DFT results

| compound | space group | theory | volume [Å³ per atom] | expt. |
|---|---|---|---|---|
| monoclinic B1 Ba1 Na1 O3 | C2/m, No. 12 | WC | 13 | volume = 13.51 Å³/atom (diffraction) |
| W4Mn3Cr5Ge2Si2 | Fmm2 | r2SCAN+rVV10 | 13 | - |
| orthorhombic Al3 Mo1 Sc4 | Fmmm, No. 69 | PET-OMAD-S (machine-learned potential) | 19 | - |
| rhombohedral As4 In4 Mg3 Se4 Zn1 | R3m, No. 160 | HSE | 27 | - |
| trigonal Ga1 In1 P1 Sb1 | P3m1, No. 156 | PET-OMat-S (machine-learned potential) | 28 | - |
| TaCo | P63/mmc | r2SCAN+rVV10 | 14 | - |
| rhombohedral Al4 Co1 Pt3 | R3, No. 146 | EAM (force field) | 15 | - |
| W6Mo3Cr3C7N5 | P1 | PET-OMat-S (machine-learned potential) | 10 | - |
| orthorhombic Ge2 Hf1 Ti2 Zr1 | Fmm2, No. 42 | r²SCAN | 18 | - |
| tetragonal Al1 Lu2 N1 Y1 | P4/mmm, No. 123 | DFT-LDA | 19 | - |
| orthorhombic C2 Si1 Zr4 | Cmcm, No. 63 | vdW-DF3-opt2 | 16 | - |
| Cd4Al3GaAs4S4 | R3m | r²SCAN | 24 | - |
| monoclinic H4 Hf1 Se2 Zr1 | Pm, No. 6 | HSE | 12 | - |
| orthorhombic Cd1 Mg1 Te2 | Fdd2, No. 43 | r²SCAN | 34 | - |
| trigonal Mo2 Si1 | P-31m, No. 162 | r²SCAN | 18 | - |
| Pt8Ag | P-31m | PET-OMAD-S (machine-learned potential) | 15 | - |